DFT results

Be3 Hg4 Se2 Te5 (space group R3m, No. 160) by PET-OMAD-S (machine-learned potential) => bulk modulus B_0 48 GPa
C5 Si2 Ti2 V1 (space group P3m1, No. 156), biaxial ε_∥ = -1.5%, (11-20) plane by r2SCAN => net magnetic moment μ 0.1 Bohr magnetons per atom
Co2BiSbO6 (space group R-3), spins ferromagnetic by optB88-vdW => N(E) within ~0.2 eV of E_F 0.785 states/eV per atom, spin polarization near the Fermi level -99.98 %, largest single-site spin moment (m_max) 2.495 μ_B
hashemite (barium chromate(VI)) by PET-OMAD-S (machine-learned potential) => average volume per atom 15 Å³/atom; vs expt.: volume = 15.38 Å³/atom (diffraction)
Co2 Li1 Sc4 (space group R-3m, No. 166) by rVV10 => N(E) within ~0.2 eV of E_F 0.900 states/eV per atom
Cr1 Fr1 Se2 (space group R-3m, No. 166) by AM05+U => net magnetic moment μ 0.8 Bohr magnetons per atom
Hf1 Mo2 N4 V1 (space group P3m1, No. 156), biaxial ε_∥ = -1%, (0001) plane by r2SCAN-L (remark: doubtful: the average over energy may be far from the value at the Fermi level itself, and can even change the other way) => N(E) within ~0.2 eV of E_F 0.456 states/eV per atom
Pb2CaB6O12 (space group R-3) by HSE06 => D_calc 4.475 g/cm3, average nearest-neighbor distance 1.503 angstrom, unit cell dimension a 7.145 angstrom, c-axis length 17.91 angstrom, average of the 9 shortest interatomic distances from the Pb site 2.815 angstrom